[DFT-PBEsol] Mg3Pb (P63/mmc): formation energy = -0.1 eV per atom
[HSE06@PBE] chalcopyrite BeGeP₂, uniaxially strained by +3% along [001]: calculated smallest direct gap = 2.026 eV
[DFT-PBEsol] TiNbRu₂ (P4/mmm, no. 123), (001)-plane biaxial strain: +2%, cell clamped out of plane: calculated band gap = 0.0 eV
[DFT-PBE] potassium strontium vanadate (KSrVO₄) (Pnma, no. 62), (100)-plane biaxial strain: +3%, cell clamped out of plane (remark: doubtful): electron effective mass = 5.00 electron masses
[DFT-PBEsol] Hf4CN3 (Cmmm): volume = 12 Å³ per atom
[HSE03] ordered MgS₀.₅Se₀.₅ (P3m1, no. 156): calculated smallest direct gap = 3.675 eV
[DFT-PBEsol] ordered W₀.₅Mo₀.₅ (Imma, no. 74): lattice constant a = 3.145 Å, lattice constant b = 4.447 Å, lattice constant c = 8.885 Å, density = 14.96 g/cm³, mean distance to the nearest neighbour = 2.720 Å, shortest distance from W to its first shell of neighbours = 2.720 Å
[rSCAN] TiSiC₂ (P3m1, no. 156): electron effective mass = 0.75 electron masses
[r²SCAN0] wurtzite aluminum nitride (P6₃mc, no. 186): calculated band gap = 6.6 eV; vs experiment: band gap 6.0 eV (hexagonal)
[DFT-PBE] GeSb₂Se₂Te₂ (I4̄m2, no. 119): volume = 30 Å³ per atom
[SevenNet-l3i5 (machine-learned potential)] Si₃C₅ (P4̄3m, no. 215), (001)-plane biaxial strain: -2.25%, cell clamped out of plane: lowest optical phonon at the zone centre (negative if imaginary) = 363.5 cm⁻¹
[MS2] HoAs (Fm-3m) (remark: doubtful: the cell isn't fully relaxed): magnetic moment = 1.9 μB per atom
[LDA (VWN)] LaLuO3 (R-3c), at 8 GPa: calculated band gap = 3.8 eV; vs experiment: LaLuO3 (perovskite, Pnma) at ambient pressure: optical gap 5.6 eV
[HSE06@PBE] rock-salt lithium iodide: calculated band gap = 5.3 eV; vs experiment: band gap 6.1 eV (NaCl structure)
[DFT-PBEsol] Sr₂CdFeO₄ (I4/mmm, no. 139), (100)-plane biaxial strain: -2.4%, cell clamped out of plane: density of states within about 0.2 eV of the Fermi level = 0.517 states/eV per atom, spin polarisation near the Fermi level = -68.21 %, largest spin moment on one atom = 2.404 μB, energy relative to the unstrained cell = 12.67 meV/atom, mean in-plane stress, positive in tension = -5.967 GPa
[DFT-PBE] WTi₃Si₄ (Pm, no. 6), P = 2.5 GPa: density of states within about 0.2 eV of the Fermi level = 0.569 states/eV per atom
[DFT-PBEsol] Lu₃Si₂F (P4̄m2, no. 115): formation energy = -1.1 eV per atom
[AM05] TiCrCSi (R3m, no. 160), lattice fixed to that of TiMoCSi: calculated band gap = 0.0 eV
[HSE03] ordered In₀.₅Al₀.₅N (P3m1, no. 156): calculated band gap = 2.0 eV; vs experiment: In0.5Al0.5N (alloy, wurtzite, P63mc): optical gap 2.56 eV (film, sputtered on sapphire, degenerate n-type 10^20-10^21 cm-3, Burstein-Moss shifted)
[PBE+D3(BJ)] ordered HfS₀.₅Se₀.₅Te (P3m1, no. 156), lattice fixed to that of Mo₂SSeTe₂: mean distance to the nearest neighbour = 2.648 Å, mean distance from the Hf site to its 6 nearest neighbours = 2.709 Å
[AM05] vacancy-ordered double perovskite cesium hexachloromolybdate(IV): density of states within about 0.2 eV of the Fermi level = 0.754 states/eV per atom, spin polarisation near the Fermi level = 100 %, largest spin moment on one atom = 1.646 μB
[DFT (r2SCAN)] ordered Sn₀.₅Ge₀.₅HfO₄ (Cmm2, no. 35), P = 2 GPa: calculated smallest direct gap = 2.944 eV
[MACE-MPA-0 (machine-learned potential)] Ba₂MnNiO₆ (P4/mmm, no. 123): lowest optical phonon at the zone centre (negative if imaginary) = -146.5 cm⁻¹
[SevenNet-l3i5 (machine-learned potential)] wurtzite copper(I) chloride (P6₃mc, no. 186), (0001)-plane biaxial strain: -0.5%: lowest optical phonon at the zone centre (negative if imaginary) = 32.03 cm⁻¹
[PET-MAD-S 1.6 (machine-learned potential)] ordered Ta₀.₅Nb₀.₅P (Imm2, no. 44): volume = 16 Å³ per atom
[PBE+U] Eu₂Ag₂Cd (P4/mbm, no. 127): magnetic moment = 2.9 μB per atom
[DFT-PBE] body-centered cubic titanium: density of states within about 0.2 eV of the Fermi level = 2.315 states/eV per atom, mean Fermi velocity = 2.936 10⁵ m/s
[r²SCAN+rVV10] CaAl₂HfO₆ (P4/mmm, no. 123): electron effective mass = 0.59 electron masses
[DFT-PBEsol] dimolybdenum nitride (Mo₂N) (I4₁/amd, no. 141): lattice constant a = 4.216 Å, lattice constant c = 7.959 Å, density = 9.669 g/cm³, mean distance to the nearest neighbour = 2.075 Å, shortest distance from N to its first shell of neighbours = 2.075 Å, longest distance from N to its first shell of neighbours = 2.110 Å; vs experiment: a = 4.2, c = 8 Å (diffraction), density 9.3 g/cm³ (β, tetragonal)
[MACE-MPA-0 (machine-learned potential)] HfMoCN (P3m1), +2.25% shear strain between [11-20] and [0001] (remark: doubtful: it relaxed to a cell whose proportions differ from the given one's by over 8%): energy relative to the unstrained cell = 1.879 meV/atom, shear stress = 2.443 GPa
[DFT-PBE] ordered Mg₀.₅Zn₀.₅O (P4̄m2, no. 115), (001)-plane biaxial strain: -0.5%: energy relative to the unstrained cell = 0.209 meV/atom, mean in-plane stress, positive in tension = -0.516 GPa
[MACE-MPA-0 (machine-learned potential)] ordered ScIn₀.₅Ga₀.₅O₃ (Cm, no. 8), uniaxially strained by +1.5% along [010], zero transverse strain: energy relative to the unstrained cell = 1.737 meV/atom, uniaxial stress, positive in tension = 2.954 GPa